Simulation summary

Calculations on graphite (carbon) (space group #194) (-1.2% isotropic strain within the (0001) plane) with GFN1-xTB (tight binding) yield a cell volume per atom of 8.4 Å^3/atom. Experiment gives unstrained C (P63/mmc) a volume of 8.82 Å³/atom (diffraction).

Calculations on hcp Li (space group P63/mmc) with r2SCAN meta-GGA yield a cell volume per atom of 21.0 Å^3/atom. Measurements on Li (P63/mmc) find a volume of 21.34 Å³/atom (78 K, diffraction).

Calculations on TiSi2C3 (space group I-4m2) (+2% biaxial strain in the (001) plane) with DFT (PBE) yield an electron effective mass m* of 0.31 mₑ.

With DFT (PBEsol), we obtain for zinc-blende gallium phosphide a bulk modulus B_0 of 85 GPa. Experiment gives GaP (F-43m) a bulk modulus of 91.43 GPa.

With r2SCAN meta-GGA, we obtain for Na2Te (space group Fm-3m) (-2% uniaxial strain along [001]) an energy difference ΔE with respect to the unstrained lattice of 1.469 meV atom⁻¹ and an axial stress under uniaxial loading (tensile positive) of -0.544 GPa.

With DFT (PBE), we obtain for BaSrPd4As4 (space group Cmmm) a DOS within ~0.4 eV of E_F of 0.443 states/eV per atom.

With AM05, we obtain for WSiC2 (space group #115) (remark: doubtful: it includes the strain energy of another functional's geometry) a formation enthalpy of 0.48 eV/atom.

With PET-OMAD-S (machine-learned potential), we obtain for Rh2CaGe2 (space group #139) a formation enthalpy of -0.84 eV/atom.

With GFN1-xTB (tight binding), we obtain for zinc-blende SiGe (space group F-43m) (-0.5% biaxial strain in the (001) plane) a cell volume per atom of 23.0 Å^3/atom.

With MS2, we obtain for Heusler SnPd2Sc (space group #225) a cell volume per atom of 17.3 Å^3/atom. Experiment gives it a volume of 17.19 Å³/atom (diffraction).

Calculations on ordered K2Se0.5S0.5 (space group #123) with PET-OMAD-S (machine-learned potential) yield a polycrystalline transverse sound velocity of 2.125 km/s and a Debye temperature from elastic constants of 215.7 K.

Calculations on beta-lanthanum with r2SCAN meta-GGA yield a bulk modulus B_0 of 23 GPa. In experiments on it, the bulk modulus is 24.8 GPa (fcc).

Calculations on zinc-blende cadmium telluride (space group #216) with r2SCAN+D4 yield a cell volume per atom of 34.8 Å^3/atom. In the lab, it shows a volume of 34.01 Å³/atom (diffraction).

With GW (G0W0@PBE), we obtain for zinc-blende GaAs (space group F-43m) (-1.5% biaxial strain in the (001) plane) a computed band gap of 1.42 eV. In the lab, unstrained GaAs (zincblende, F-43m) shows a band gap of 1.4 eV.

Calculations on Zn3HgS4 (space group P-43m) with DFT (PBEsol) yield a shear modulus (VRH average) of 27.51 GPa, an E_Hill of 73.43 GPa, a highest Γ-point phonon frequency of the simulation cell of 315.0 cm^-1, a ΔE_mix vs. F-43m ZnS and F-43m HgS of 16.77 meV atom⁻¹, a polycrystalline Poisson's ratio ν (Hill average) of 0.335 and an isotropic aggregate V_P of 4.582 km/s.

With DFT (PBEsol), we obtain for B1 strontium sulfide (P = 4 GPa) a bulk modulus B_0 of 70 GPa. In experiments on SrS (Fm-3m) at ambient pressure, the bulk modulus is 58 GPa (powder).

Calculations on AlIn3N4 (space group P-43m) with PBE0@PBE yield a computed smallest valence-to-conduction band gap at the same k-point of 2.127 eV.

Calculations on VTiSiGe (space group #35) (at the lattice parameters of TiNbSiGe) with rev-vdW-DF2 yield a DOS within ~0.2 eV of E_F of 0.730 states/eV per atom and a mean magnitude of the group velocity on the Fermi surface of 2.807 10⁵ m/s.

With DFT (PBEsol), we obtain for Mg3ZnSe4 (space group Cm) an isotropic aggregate V_P of 4.432 km/s, a polycrystalline transverse sound velocity of 2.107 km/s and a Debye temperature from elastic constants of 240.7 K.

With DFT-LDA, we obtain for Heusler InNi2Mg a cell volume per atom of 13.6 Å^3/atom.

With MACE-MPA-0 (machine-learned potential), we obtain for rock-salt scandium monoselenide (space group #225) a cell volume per atom of 20.3 Å^3/atom. In the lab, it shows a volume of 20.09 Å³/atom (diffraction).

With DFT (PBE), we obtain for Al3P2As (space group #156) a lowest zone-center optical phonon frequency (negative if imaginary) of 78.55 cm^-1.

Calculations on Ti2TaC3 (space group #164) with PET-OMat-S (machine-learned potential) yield a formation enthalpy of -0.84 eV/atom.

With DFT (PBEsol), we obtain for Nowotny–Juza lithium zinc arsenide (P = 4 GPa) a cell volume per atom of 16.1 Å^3/atom.